1. CsLu2AuO4 [#187]: hybrid DFT (HSE06) calculated energy gap 3.06 eV
2. Li5Co3Mn2O10 [#5]: DFT (r2SCAN) calculated density 4.70 g/cm3, E_hull (compound itself excluded from the hull) 44 meV per atom, cohesive energy 4.74 eV/atom
3. Zn5TeSe4 [I-4m2]: DFT (r2SCAN) calculated density 5.36 g/cm3, E_hull (compound itself excluded from the hull) 15 meV per atom, cohesive energy 2.75 eV/atom
4. Mg3SbN [Pm-3m]: DFT (r2SCAN) shear modulus μ 68.5 GPa, Young's modulus of elasticity 162 GPa
5. RaCa2Bi2 [Pnma]: r2SCAN+rVV10 calculated density 5.76 g/cm3, E_hull (compound itself excluded from the hull) 69 meV per atom, cohesive energy 3.26 eV/atom
6. NaCrGe2O6 [#15]: DFT (PBE) atomic volume 11.9 Å³ per atom [experiment: volume 11.41 Å³/atom (295 K, diffraction)]
7. Ti4CuP3 [P-31m]: DFT (PBEsol) total magnetic moment per atom 0.00 μB/atom
8. Ra2NbMoO6 [Fm-3m]: hybrid DFT (HSE06) total magnetic moment per atom 0.00 μB/atom